First-principles data

Formula & Space group & Case & expt. & Theory & Remark & Result \\
\hline
monoclinic ordered Mg$_{0.2}$Zn$_{0.8}$O & C2/m & - & - & rigid-ion Morse (force field) & - & atomic volume 9.1 Å3/atom \\
α-GaPO$_{4}$ & - & -2% biaxial strain in the (0001) plane & unstrained GaPO4 (P3121): a = 4.873, c = 11.032 Å (173 K, diffraction), density = 3570 kg/m³ & PBE & - & unit cell dimension a 4.910 angstrom; unit-cell edge length c 11.37 angstrom; mass density 3.457 g/cc; mean nearest-neighbour (NN) spacing 1.595 angstrom; minimum first-shell distance around Ga 1.837 angstrom; maximum first-shell bond length around gallium 1.848 angstrom \\
hexagonal Ni-Ag-Bi compound Ni$_{3}$AgBi & P$\bar{6}$m2 & - & - & AM05 & doubtful: it includes the strain energy of another functional's geometry & formation energy 0.34 eV per atom \\
trigonal manganese tungsten antimonide (MnWSb$_{2}$) & P$\bar{3}$m1 & at 6 GPa & - & PBE & - & mass density 10.94 g/cc; mean nearest-neighbour (NN) spacing 2.638 angstrom; minimum first-shell distance around Sb 2.606 angstrom; maximum first-shell bond length around antimony 2.735 angstrom; volume change -12.62 % \\